DFT results

Q: What does r2SCAN+rVV10 give for In₃K₂RbRh₉Sn₈ (P-6m2)?
A: The Wulff-shape surface energy Σγ_hkl A_hkl/ΣA_hkl is 0.34 J/m^2, the largest {hkl} Wulff area fraction is 77 % and the elongation of the Wulff shape is 1.

Task: estimate the r2SCAN+rVV10 result for MgP₄O₁₁ (magnesium ultraphosphate) (P-1).
Answer: average volume per atom 12.8 Å^3/atom
When MgP4O11 (P21/c) is measured, the volume is 12.92 Å³/atom (diffraction).

Q: What does r²SCAN give for Mo₁₃Se₂₅ (R3)?
A: The magnetic moment is 0.00 μB/atom.

Task: estimate the r²SCAN result for C₃Hf₆N₅(01-13) (P-3m1).
Answer: E_vac − EF 2.85 eV

Task: estimate the r²SCAN result for Ir₁₆O₄₈Sr₇Zn (P31m).
Answer: E_form -1.32 eV/atom

Q: What does TASK give for AcAlO₆SrTi (P4₂/mmc)?
A: The theoretical energy difference ΔEg between the smallest direct and fundamental band gaps in TASK is 0.00 eV.

Q: What does PBEsol give for VNi12Si3 (Im-3m)?
A: The magnetic moment is 0.00 μB/atom.

Q: What does r²SCAN give for TiSi2-type titanium digermanide?
A: The mass per unit volume is 6.76 g/cm^3, the energy above the convex hull of competing phases is 48 meV per atom, the cohesive energy (E_coh) is 4.54 eV/atom and the density of states at the Fermi energy is 0.33 per eV per atom.
As measured, it has a density of 6.69 g/cm³ (TiSi2 type, X-ray).